Calculated properties

Experimentally, RuHf (Pm-3m) has a volume of 16.77 Å³/atom (diffraction).
Task: estimate the LDA result for RuHf (R-3m).
Answer: atomic volume 16.1 Å^3/atom

Q: What does PBEsol give for AlIn3Se4 (I-42m)?
A: The atomic volume is 25.6 Å^3/atom.

When Ca2Pt3O8 (R-3m) is measured, the volume is 13.13 Å³/atom (diffraction).
Task: estimate the WC result for Ca2Pt3O8 (R-3m).
Answer: atomic volume 13.2 Å^3/atom

Task: estimate the LDA+U result for ZnMg2Ba3B3O9F3 (R3).
Answer: atomic volume 12.9 Å^3/atom

Task: estimate the PET-MAD-S 1.6 (machine-learned potential) result for TiNaAsCl (R3m).
Answer: atomic volume 20.7 Å^3/atom

Q: What does PBEsol give for AlInN2 (Cm)?
A: The atomic volume is 12.8 Å^3/atom.

Task: estimate the MACE-MPA-0 (machine-learned potential) result for Hg2Mg2SeTe3 (Pmm2).
Answer: atomic volume 34.1 Å^3/atom

Task: estimate the LDA result for Al4AsPBi2 (Pm).
Answer: atomic volume 25.6 Å^3/atom

Q: What does AM05 give for Pt4Ni2Si3 (Amm2)?
A: The atomic volume is 13.4 Å^3/atom.

Task: estimate the PBEsol result for Mg3STe2 (Immm).
Answer: atomic volume 22.9 Å^3/atom

Q: What does SevenNet-0 (machine-learned potential) give for V5CrSi2 (P-4m2)?
A: The atomic volume is 12.8 Å^3/atom.

Task: estimate the PET-OMAD-S (machine-learned potential) result for InAlHgSe4 (C2).
Answer: atomic volume 27.1 Å^3/atom